First-principles data

Within PET-OMat-S (machine-learned potential), BGaHfTi2 (space group P4/mmm, tetragonal) (remark: without LO-TO splitting) is found to have a top optical phonon of 689 cm⁻¹.
Within rVV10, BClBrI (space group P21/m) (at 2 GPa) (remark: without LO-TO splitting) is found to have a top optical phonon of 842 cm⁻¹.
Within PET-OMAD-S+D3(BJ) (machine-learned potential), CsI6In2La (space group R3, rhombohedral) (remark: without LO-TO splitting) is found to have a top optical phonon of 125 cm⁻¹.
Mo2O3 (space group R-3c) (+1.5% uniaxial strain along [11-20]) was studied in PET-MAD-S 1.6 (machine-learned potential) (remark: without LO-TO splitting), where its top optical phonon equals 656 cm⁻¹.
F (space group Cmce, orthorhombic) (at 1 GPa) was studied in PBEsol+D3(BJ) (remark: without LO-TO splitting), where its top optical phonon equals 925 cm⁻¹.
LaAuSO2 (space group P21) (-3.6% biaxial strain in the (001) plane) was studied in DFT (r2SCAN) (remark: without LO-TO splitting), where its top optical phonon equals 581 cm⁻¹.
Within vdW-DF3-opt2, NSnV3 (space group Pm-3m, cubic) (remark: without LO-TO splitting) is found to have a top optical phonon of 626 cm⁻¹.
Within DFT (PBEsol), Bi2F8Mg (space group C2/m, monoclinic) (remark: without LO-TO splitting) is found to have a top optical phonon of 521 cm⁻¹.
Within DFT (PBEsol), Hg3PbS3Te (space group Pmn21) (remark: without LO-TO splitting) is found to have a top optical phonon of 286 cm⁻¹.
BaNi2O7Sn2 (space group I4/mmm, tetragonal) was studied in DFT (PBEsol) (remark: not the ground state; without LO-TO splitting), where its top optical phonon equals 709 cm⁻¹.
Ba2CrO6Sb (space group Fm-3m, cubic) ((111) biaxial strain, ε = +1.5%) was studied in N12 (remark: without LO-TO splitting), where its top optical phonon equals 715 cm⁻¹.
Within PET-OMAD-S (machine-learned potential), BaCuMg (space group P-6m2, hexagonal) (remark: without LO-TO splitting) is found to have a top optical phonon of 216 cm⁻¹.
ZrRh2Cu (space group P4/mmm) was studied in HSE12s (remark: without LO-TO splitting), where its top optical phonon equals 222 cm⁻¹.
Within PET-OMat-S (machine-learned potential), CaPt2Y (space group P4/mmm, tetragonal) (+1.5% strain applied along the [001] axis) (remark: without LO-TO splitting) is found to have a top optical phonon of 216 cm⁻¹.
Within DFT (PBEsol), CuIn3Lu (space group I4mm, tetragonal) (remark: without LO-TO splitting) is found to have a top optical phonon of 250 cm⁻¹.
Within DFT (PBEsol), V2W2CN (space group I-4m2) (remark: without LO-TO splitting) is found to have a top optical phonon of 738 cm⁻¹.
Al4AsN3 (space group Pmm2, orthorhombic) was studied in DFT (PBEsol) (remark: without LO-TO splitting), where its top optical phonon equals 685 cm⁻¹.
Within DFT (PBEsol), SrCu2SiS4 (space group I-42m) (+3.6% biaxial strain in the (001) plane) (remark: without LO-TO splitting) is found to have a top optical phonon of 501 cm⁻¹.
Within DFT (PBEsol), AgInSn (space group Ima2, orthorhombic) (remark: without LO-TO splitting) is found to have a top optical phonon of 163 cm⁻¹.
Within optB86b-vdW, hcp Ni (remark: without LO-TO splitting) is found to have a top optical phonon of 297 cm⁻¹.
Within DFT-LDA, cubic K2SiH6 (space group Fm-3m) (remark: without LO-TO splitting) is found to have a top optical phonon of 1745 cm⁻¹. Experiment gives it a highest zone-centre phonon of 1739 cm⁻¹ (powder, Raman).
Ge2Nb (space group Fddd, orthorhombic) was studied in PET-OMAD-S (machine-learned potential) (remark: without LO-TO splitting), where its top optical phonon equals 277 cm⁻¹.
Within DFT (r2SCAN), AlO3Ti (space group R-3, rhombohedral) (under biaxial strain of +1% in the (0001) plane, other dimensions fixed) (remark: without LO-TO splitting) is found to have a top optical phonon of 715 cm⁻¹.
Ag2RhTi (space group I4/mmm, tetragonal) (at 3 GPa) was studied in DFT (r2SCAN) (remark: without LO-TO splitting), where its top optical phonon equals 235 cm⁻¹.
W3Se2Te4 (space group P-6m2) (-2.4% uniaxial strain along [0001], other dimensions held) was studied in rVV10 (remark: without LO-TO splitting), where its top optical phonon equals 274 cm⁻¹.
Within PET-MAD-S 1.6 (machine-learned potential), CMo (space group Cmcm, orthorhombic) (in the MoB lattice) (remark: without LO-TO splitting) is found to have a top optical phonon of 581 cm⁻¹.
Al2Ga2P3Sb (space group R3m, rhombohedral) ([0001]–[1-100] shear strain: +2.25%) was studied in MACE-MPA-0 (machine-learned potential) (remark: without LO-TO splitting), where its top optical phonon equals 435 cm⁻¹.
Within DFT (PBEsol), HgIn2Te2 (space group P2_1/m, monoclinic) (remark: without LO-TO splitting) is found to have a top optical phonon of 122 cm⁻¹.
Within SevenNet-l3i5 (machine-learned potential), Al4Rh5W (space group P4/mmm, tetragonal) (remark: without LO-TO splitting) is found to have a top optical phonon of 370 cm⁻¹.
PPt4Si (space group R-3m, rhombohedral) was studied in hybrid DFT (HSE06) (remark: without LO-TO splitting), where its top optical phonon equals 348 cm⁻¹.
Within PET-OMat-S (machine-learned potential), CuMgRhSn (space group F-43m, cubic) (remark: without LO-TO splitting) is found to have a top optical phonon of 253 cm⁻¹.
Within DFT (PBEsol), Mg2SeTe (space group R-3m, rhombohedral) (remark: without LO-TO splitting) is found to have a top optical phonon of 310 cm⁻¹.